Formula & Symmetry & Case & Functional & Remark & Result & measured \\
\hline
Li₅Al₃Si₂P₂ & I4̄m2 & - & HSE06 & - & formation energy -0.5 eV/atom & - \\
ordered K₀.₅Na₀.₅SbS₂ & C2 & - & r2SCAN & - & density 3.30 g/cm³; energy above competing phases 19 meV/atom; cohesive energy 3.17 eV/atom & - \\
Li₂V₅Os & P4̄m2 & - & r2SCAN & - & largest atomic moment 1.47 μB; magnetisation 0.00 T; size of the spin polarisation at Fermi level 0.0 %; lead of parallel spins over the best other order -29 meV per magnetic atom & - \\
KClO₃ phase I & - & - & HSE06 & without LO-TO splitting & highest zone-center phonon 1035 cm-1 & highest zone-centre phonon 982 cm⁻¹ (Raman) \\
Cs₂Au₂Hg & Cm & - & r2SCAN & - & magnetic moment 0.0 μB/atom & - \\
Ag2PtBr6 & P-31m & - & HSE06 & - & calculated band gap 1.2 eV & - \\
BaLa₂BeO₅ & I4/mcm & - & PBEsol & - & volume 14 Å³/atom & BaLa2BeO5 (P21/c): volume 14.01 Å³/atom (diffraction) \\
Li₆Cu₈Cd₁₅ & R3̄m & wavelength: 633, thickness: 10 & r²SCAN, from the optical spectrum & - & plasma energy of the free electrons 7.62 eV & - \\
Ba₂SeO₅ & I4mm & - & DD-r²SCANH with spin-orbit coupling & - & calculated band gap 5.5 eV & - \\
calomel (HgCl) & - & - & HSE06 & - & calculated band gap 3.3 eV & band gap 3.5 eV \\
Ba₂ZnBi₂ & Ibam & - & r²SCAN+rVV10 & - & magnetic moment 0.0 μB/atom & - \\
TlPdPS₄ & P4₂/mcm & - & HSE06 & - & calculated least direct gap 2.60 eV & - \\